Simulation summary

## Be3Mn [Pm-3m], (111) surface, 7.4 Å film
DFT-PBEsol results
γ_surf: 2.74 J/m^2

## hcp Al, (10-10) surface plane, 14.8 Å thick film
DFT-r2SCAN results
vacuum work function: 4.30 eV
expt.: Al (Fm-3m): work function = 4.25 eV

## AgP2BiSe6 [R-3], sheet, 2 layers
r2SCAN+rVV10 results
calculated minimum direct band gap: 1.889 eV
expt.: AgP2BiSe6 (R-3): smallest direct gap = 1.67 eV (at 20 K, by thermoreflectance, on a thin flake)

## Ag2CuNiIn8 [P422]
DFT-PBEsol results
formation energy per atom: -0.05 eV/atom

## Zr2CSn MAX phase [P6_3/mmc], (11-20) surface plane, 5.0 Å thick film
DFT-PBE results
vacuum work function: 3.28 eV

## CdMnS2 [R3m]
DFT-HSE06 results
remark: not the ground state
maximum local spin moment: 4.499 μB

## TaWN2 [P-6m2]
DFT-r2SCAN results
electronic density of states near the Fermi level (within about 0.2 eV): 0.411 states/eV per atom
average Fermi velocity: 5.571 10⁵ m/s

## AlCl3, selenium incorporated on the chlorine sublattice (Se_Cl) in a sheet, doped with 16.7% selenium, biaxially strained in-plane by +1%
DFT-PBEsol results
total magnetic moment per cell: 1 μB
maximum local spin moment: 0.519 μB

## HgZn3S4 [Cm], (010) surface plane, 9.8 Å thick film
DFT-PBE results
CBM depth below vacuum: 4.18 eV

## TaRu3 [Pm-3m], (111) surface, 4.5 Å film
DFT-r2SCAN results
vacuum work function: 4.71 eV

## InAlS3 [R3c], (11-20) surface, 9.4 Å film
DFT-PBE results
E_vac − E_VBM: 6.05 eV

## beta-Si3N4, neutral silicon monovacancy (V_Si), supercell size: 28 atoms
DFT-PBE results
remark: doubtful: the moment doesn't fit the electron count, so bands are partly filled on this k-mesh
total magnetic moment per cell: 3.881 μB
maximum local spin moment: 0.649 μB